CdSnO3 (space group C2/m) (+2.4% uniaxial strain along [010]) was studied in HSE06@PBE, where its theoretical band-gap energy equals 2.15 eV. In experiments on unstrained CdSnO3 (Pnma), the band gap is 3.0 eV (powder). Within HSEsol, tetragonal barium titanium tin oxide (Ba2TiSnO6) (space group P4/mmm) is found to have a theoretical band-gap energy of 3.27 eV. Within r2SCAN+rVV10, orthorhombic titanium molybdenum telluride (TiMoTe4) (space group Pmn2_1) is found to have a theoretical band-gap energy of 0.00 eV. NaHgSb (space group P63/mmc) was studied in WC, where its theoretical band-gap energy equals 0.00 eV. Within HSE06@PBE, monoclinic Na2O4SiZn (space group Pc) is found to have a theoretical band-gap energy of 5.13 eV. Within PBE0, orthorhombic SiSn (space group Imm2) is found to have a theoretical band-gap energy of 0.94 eV. Within HSE06@PBE, orthorhombic strontium lead zirconium oxide (SrPbZr2O6) (space group Pmm2) (-3.6% uniaxial strain along [010], other dimensions held) (remark: doubtful: the step to a band edge, which was taken from another method's bands, may not hold here) is found to have a theoretical band-gap energy of 4.89 eV. Within PBE, ScInN2 (space group R-3m) (at 8 GPa) is found to have a theoretical band-gap energy of 1.91 eV. Within r2SCAN, hexagonal cadmium scandium tin oxide (CdSc2SnO6) (space group P-6m2) (at 9 GPa) is found to have a theoretical band-gap energy of 0.00 eV. rhombohedral GeMg2O6Sn (space group R3) was studied in PBE0@PBE, where its theoretical band-gap energy equals 5.68 eV. Within PBEsol, LiPb2ReO6 (space group Fm-3m) is found to have a theoretical band-gap energy of 1.23 eV. Cd2SeTe (space group Cm) (+1% biaxial strain in the (001) plane) was studied in PBEsol, where its theoretical band-gap energy equals 0.33 eV. hcp Cu (space group P63/mmc) (+0.75% biaxial strain in the (10-10) plane) was studied in PBEsol, where its theoretical band-gap energy equals 0.00 eV. Measurements on unstrained Cu (Fm-3m) find a band gap of 0 eV (a metal, no gap). tetragonal SbSmTe (space group P4/nmm) (+2.25% shear strain between [110] and [001]) was studied in HSE06, where its theoretical band-gap energy equals 0.00 eV. HfZr2TiO8 (space group C222) (+3% shear strain between [010] and [100]) was studied in HSE06, where its theoretical band-gap energy equals 4.63 eV. Within PBEsol, monoclinic scandium indium nitride (Sc5InN6) (space group C2/m) (-0.5% biaxial strain in the (100) plane) is found to have a theoretical band-gap energy of 0.43 eV.